{"compound": "CoCaLiH₆", "system": "slab cut parallel to the (110) plane, approximately 9 Å thick, with Cl on the outermost H sites", "method": "hybrid DFT (HSE06)", "total magnetic moment per atom [μB/atom]": 0.03}
{"compound": "MnV₂Br₆", "space_group": "C2/m, no. 12", "method": "rVV10", "remark": "not the ground state", "average volume per atom [Å3/atom]": 26.2}
{"compound": "AuZr₄As", "space_group": "P4/mcc, no. 124", "method": "DFT (r2SCAN)", "electronic DOS in a window of about ±0.4 eV centered on the Fermi energy [states/eV per atom]": 0.735}
{"compound": "GaIn₇Te₃Se₅", "space_group": "P3m1, no. 156", "system": "neutral indium vacancy (site 1 of 7), 48-atom cell, μ_i = μ_i(pure element)", "method": "MACE-MPA-0+D3(BJ) (machine-learned potential)", "formation enthalpy [eV]": 2.42}
{"compound": "Al₄CuIr₃", "space_group": "P4/mmm, no. 123", "method": "MACE-MPA-0 (machine-learned potential)", "remark": "without LO-TO splitting", "maximum zone-center phonon frequency (no LO-TO splitting) [cm^-1]": 381}
{"compound": "ScGa3Al2N6", "space_group": "P-4m2", "system": "neutral Al vacancy, 48-atom cell", "method": "DFT (PBEsol)", "total spin moment per cell [Bohr magnetons]": 1, "maximum spin magnetic moment on a single atom [Bohr magnetons]": 0.371}
{"compound": "AlZn₃ScO₆", "space_group": "R3m, no. 160", "system": "neutral aluminum on the zinc site (site 2 of 3), 33-atom cell, μ_i = μ_i(pure element)", "method": "SevenNet-0 (machine-learned potential)", "formation enthalpy [eV]": -2.65}
{"compound": "Ag₃CaSr₂", "space_group": "P3̄m1, no. 164", "method": "SOGGA", "electronic DOS in a window of about ±0.4 eV centered on the Fermi energy [states/eV per atom]": 0.706}
{"compound": "Bi4Sb2SeTe8", "system": "sheet", "method": "r2SCAN+D3(BJ)-ATM", "electron affinity χ [eV]": 4.41}
{"compound": "MgBa₂F₆(100) surface", "space_group": "I4/mmm, no. 139", "system": "8.0 Å thick", "method": "DFT (r2SCAN)", "VBM depth below vacuum [eV]": 7.58}
{"compound": "CeIrSb", "space_group": "Pnma", "method": "DFT (r2SCAN)", "unit cell dimension a [Å]": 7.287, "lattice parameter b [Å]": 4.576, "lattice parameter c [Å]": 7.913, "expt.": "a = 7.351, b = 4.574, c = 7.935 Å (orthorhombic epsilon-TiNiSi type, powder, on the paper's own axes)"}
{"compound": "ScYO₂", "space_group": "R3̄m, no. 166", "method": "DFT (r2SCAN)", "average volume per atom [Å3/atom]": 16.7}
{"compound": "Ba3IrO6", "space_group": "C2/m", "system": "(010) surface, 12.0 Å film", "method": "hybrid DFT (HSE06)", "remark": "not the ground state; doubtful: it includes the strain energy of another functional's geometry", "E_surf [J/m^2]": 0.69}
{"compound": "FePt2Ni6", "space_group": "C2/m", "system": "(001) surface, 14.4 Å film", "method": "optPBE-vdW", "work function Φ [eV]": 5.18}
{"compound": "AlCoIrTa", "space_group": "R3m, no. 160", "system": "neutral interstitial hydrogen, periodic cell with 32 atoms", "method": "DFT (r2SCAN)", "remark": "doubtful: the moment doesn't fit the electron count, so bands are partly filled on this k-mesh", "total spin moment per cell [Bohr magnetons]": 0.777, "maximum spin magnetic moment on a single atom [Bohr magnetons]": 1.635}
{"compound": "SnGeSe₂", "space_group": "P3m1, no. 156", "system": "neutral germanium vacancy (site 2 of 3), periodic cell with 36 atoms", "method": "AM05", "computed largest eigenvalue gap in the neighborhood of the Fermi level [eV]": 0.341, "computed HOMO-LUMO gap [eV]": 0.000}
{"compound": "YRu4Sn6", "space_group": "I-42m", "method": "hybrid DFT (HSE06)", "computed bandgap [eV]": 0.00}
{"compound": "Bi₃Ca₅O₁₂", "space_group": "P6̄2m, no. 189", "method": "OFR2", "electronic DOS in a window of about ±0.4 eV centered on the Fermi energy [states/eV per atom]": 0.149}
{"compound": "GaHgCdCuSe₄", "space_group": "C2, no. 5", "method": "SCAN0", "computed bandgap [eV]": 1.69}
{"compound": "RhRuZrHf(110) surface", "space_group": "F4̄3m, no. 216", "system": "4.6 Å thick", "method": "DFT (PBEsol)", "electronic DOS in a window of about ±0.2 eV centered on the Fermi energy [states/eV per atom]": 0.752}
{"compound": "Ga₄Co₅Mn", "space_group": "P4/mmm, no. 123", "method": "DFT (PBEsol)", "lowest zone-center optical phonon frequency (negative if imaginary) [cm^-1]": 83.61}
{"compound": "NiIrMnV", "space_group": "Pmmm, no. 47", "method": "DFT (LDA)", "electronic DOS in a window of about ±0.4 eV centered on the Fermi energy [states/eV per atom]": 0.803, "spin polarisation near the Fermi level [%]": -2.49, "maximum spin magnetic moment on a single atom [Bohr magnetons]": 1.272}
{"compound": "PtTiSi₂(010) surface", "space_group": "Pmn2₁, no. 31", "system": "11.1 Å thick", "method": "hybrid DFT (HSE06)", "work function Φ [eV]": 3.87}
{"compound": "BiTaO₄ (bismuth tantalate)", "space_group": "Cm, no. 8", "system": "(010) facet, 7.9 Å thick", "method": "hybrid DFT (HSE06)", "E_surf [J/m^2]": 0.48}